DFT results

- cubic Laves phase Fe₂Lu: revPBE spin moment of lutetium 0.29 μ_B, spin moment of iron 1.97 μ_B [observed: ordered moment = 1.67 μB (for Fe, polarized neutron scattering)]
- LuCo3 (space group R-3m): BEEF-vdW spin moment of lutetium 0.20 μ_B, spin moment of cobalt 1.61 μ_B